Formula & Symmetry & Case & Theory & Remark & ΔE$_f$ [eV/atom] & observed \\
\hline
ZrIr6Ge3Si3 & P-6m2 & - & PW91 & doubtful: it includes the strain energy of another functional's geometry & -0.28 & - \\
alpha-PbO2-type SnO2 & Pbcn & - & DFT-LDA & doubtful: it includes the strain energy of another functional's geometry & -1.99 & SnO2 (tetragonal, P42/mnm): formation enthalpy = -577.63 kJ/mol (298 K) \\
Hg$_8$S$_5$Se$_3$ & P3m1 & - & PET-OMat-S (machine-learned potential) & - & -0.14 & - \\
Na$_4$PtO$_4$ & I4/m & - & DFT (PBE) & - & -1.18 & - \\
BaSrZr$_2$O$_6$ & P4/mmm & - & r2SCAN meta-GGA & doubtful: it includes the strain energy of another functional's geometry & -3.61 & - \\
MgZr$_{11}$Si$_8$ & P4/m & - & PET-OMat-S (machine-learned potential) & - & -0.84 & - \\
HfTi3Si4 & Pmmn & - & SCAN & doubtful: it includes the strain energy of another functional's geometry & -0.50 & - \\
WNbSe$_2$Te$_2$ & P3m1 & - & optB88-vdW & doubtful: it includes the strain energy of another functional's geometry & -0.41 & - \\
NbMoS$_2$Se$_2$ & P3m1 & - & PBE+D3(BJ) & - & -0.91 & - \\
TiN & P6$_3$/mmc & - & DFT (PBE) & doubtful: it includes the strain energy of another functional's geometry & -1.58 & TiN (NaCl type, Fm-3m): formation enthalpy = -336.6 kJ/mol \\
SnBiSbTe4 & R3m & - & rVV10 & - & -0.21 & - \\
CaMnO3 & Pnma & spins ferromagnetic & r2SCAN meta-GGA & - & -2.64 & CaMnO3 (Pnma): formation enthalpy = -1238 kJ/mol (powder) \\
LiPdSn2 & Fm-3m & - & WC & - & -0.40 & - \\
TiYAl$_2$O$_6$ & P4/mmm & - & DFT (PBEsol) & - & -2.77 & - \\
AgBr & - & atomically thin sheet & DFT (PBEsol) & - & -0.36 & - \\
AuInSe$_2$ & P$\bar{4}$m2 & - & MACE-MPA-0+D3(BJ) (machine-learned potential) & - & -0.26 & - \\
HgCd$_3$S$_3$Se & P3m1 & - & optB88-vdW & - & -0.59 & - \\
Ca$_2$PbSnF$_8$ & P4mm & - & DFT-LDA & doubtful: it includes the strain energy of another functional's geometry & -3.19 & - \\
SrSc2HfO6 & P4/mmm & - & DFT (PBE) & - & -2.83 & - \\
Pb$_2$SnTiO$_6$ & P4/mmm & - & DFT (PBE) & - & -1.69 & - \\
MgZn3Te4 & Pmm2 & - & MACE-MPA-0 (machine-learned potential) & - & -0.59 & - \\
Ti$_4$AlN$_3$ MAX phase & - & - & PW91 & - & -1.69 & - \\
ScBN2 & P-6m2 & - & DFT-LDA & - & 0.08 & - \\
LaFePS & P4/nmm & - & MACE-MPA-0 (machine-learned potential) & - & -1.10 & - \\